Simulation summary

At the MACE-MPA-0 (machine-learned potential) level, NaFePb2O6 (R3) shows a lowest q = 0 optical phonon frequency ν_opt (minus sign if imaginary) of 94.67 cm^-1.
At the HSE06 level, CaCo2O6 (P-31m) (+2.25% [11-20] uniaxial strain) (remark: doubtful: the cells may be in different spin or electronic states, so their differences needn't come from the stated change) shows a computed band gap E_g of 0.83 eV.
At the BEEF-vdW level, NiPtAg2O4 (P2/m) (+3% uniaxial strain along [010], other dimensions held) shows a lowest q = 0 optical phonon frequency ν_opt (minus sign if imaginary) of 20.47 cm^-1.
At the PBEsol level, BaCu2TiTe3Se (P1) shows a transverse wave speed c_T in a polycrystalline solid of 1.621 km s⁻¹ and a Debye temperature Θ_D from the average sound velocity of 176.1 K.
At the vdW-DF2 level, ZrNi2Cu3 (Cmmm) shows a computed band gap E_g of 0.00 eV.
According to r²SCAN, AlB2PAs2 (Imm2) (-1% uniaxial strain along [010]) has an energy relative to the unstrained structure of 1.180 meV/atom and a stress along the uniaxial loading direction (positive for tension) of -2.357 GPa.
According to BEEF-vdW, CsTlCu2Br2Cl2 (C2) has a volume of 37.6 A^3/atom.
According to MACE-MPA-0 (machine-learned potential), Sr2CdO2Br2 (C2/m) (remark: without LO-TO splitting) has a highest optical phonon frequency at Γ of 505 cm^-1.
According to PET-OMAD-S (machine-learned potential), PbGe8Si3 (P3m1) has a c44 of 29.61 GPa, a VRH Poisson's ratio of 0.259, a polycrystalline longitudinal sound velocity of 4.617 km s⁻¹, a transverse wave speed c_T in a polycrystalline solid of 2.632 km s⁻¹ and a Debye temperature Θ_D from the average sound velocity of 305.1 K.
According to r²SCAN, LaNi3Ag2 (Cmmm) (same cell size and shape as LaNi3Cu2) has an electronic density of states near the Fermi level (within about 0.2 eV) of 0.498 states/eV per atom, a Drude plasma energy ħω_p averaged over directions of 3.912 eV and a directionally averaged resistivity–mean free path product of 14.46 10⁻¹⁶ Ω m².
At the TM level, InAl7N5As3 (Pm) shows a formation enthalpy of -0.54 eV atom⁻¹.
At the PBEsol level, wolframite-type magnesium tungsten oxide (-2% equibiaxial strain in (001)) shows a volume of 10.7 A^3/atom. Experimentally, unstrained MgWO4 (P2/c) has a volume of 11.00 Å³/atom (diffraction).
At the PBEsol level, SrMgO2 (P4/nmm) shows a formation enthalpy of -2.68 eV atom⁻¹.
According to HSE06+D3(BJ), HfTe3 (hafnium tritelluride) (P21/m) has a volume of 26.9 A^3/atom.
According to HSE06, CsRbSn2Br6 (R32) has a formation enthalpy of -1.33 eV atom⁻¹.
According to PBEsol, TiNiRu5 (P4/mmm) has a c33 of 268.1 GPa, a c44 of 90.20 GPa, a VRH Poisson's ratio of 0.383, a polycrystalline longitudinal sound velocity of 5.674 km s⁻¹, a transverse wave speed c_T in a polycrystalline solid of 2.469 km s⁻¹ and a Debye temperature Θ_D from the average sound velocity of 344.5 K.
According to r²SCAN, Ag3GeS4 (I-42m) has an electrical resistivity at 300 K of 180.9 μΩ cm.
At the PBEsol level, BaSnO3 (barium tin oxide) (R-3c) (same cell size and shape as PbSnO3) (remark: without LO-TO splitting) shows a highest optical phonon frequency at Γ of 792 cm^-1. As measured, BaSnO3 (cubic perovskite, Pm-3m) has a highest zone-centre phonon of 723 cm⁻¹ (single crystal, LO3 mode, flux-grown, far-IR spectroscopy).
At the r²SCAN level, Cu3P (P6322) shows a lowest q = 0 optical phonon frequency ν_opt (minus sign if imaginary) of -75.31 cm^-1.
At the PBEsol level, c-boron nitride (+2.25% [110]/[001] shear strain) (remark: without LO-TO splitting) shows a highest optical phonon frequency at Γ of 1077 cm^-1. Measurements on unstrained BN (F-43m) find a highest zone-centre phonon of 1054 cm⁻¹.
At the CAM-B3LYP level, Na4H2O2BrCl (Pm) (remark: without LO-TO splitting) shows a highest optical phonon frequency at Γ of 3829 cm^-1.
According to LDA, TiRh2 (P63/mmc) has an electronic density of states near the Fermi level (within about 0.2 eV) of 0.569 states/eV per atom.
At the r²SCAN level, Li2Ba2ZrSeS4 (C2/m) shows an electron effective mass m* of 0.57 m₀.
At the PET-OMat-S+D3(BJ) (machine-learned potential) level, KScS2 (P-3m1) (remark: without LO-TO splitting) shows a highest optical phonon frequency at Γ of 344 cm^-1.
According to HSEsol, YInV2O8 (I-4) has a computed band gap E_g of 3.49 eV.
According to TPSS, CaYAuAg (F-43m) has a formation enthalpy of -0.52 eV atom⁻¹.
At the LC-ωPBE level, Sb2Se2Te (R3m) (+2.4% [1-100] uniaxial strain) shows a computed direct gap E_g,dir of 4.348 eV.
According to HSE06, PtPd2Cu (P4/mmm) has a computed band gap E_g of 0.00 eV.
According to LAK, CaSn2 (P-3m1) (+3% [11-20] uniaxial strain) has a volume of 32.3 A^3/atom.
At the PBEsol level, cristobalite-type AlPO4 (I-4) shows a computed direct gap E_g,dir of 5.741 eV.
According to SCAN, Ti2CuAg3 (P-6m2) has an electronic density of states near the Fermi level (within about 0.4 eV) of 0.706 states/eV per atom.
According to r2SCAN+SOC, Ir2SnPb3 (Pn-3m) (+3% [001]/[110] shear strain) has an energy relative to the unstrained structure of 1.561 meV/atom and a tangential stress of 0.712 GPa.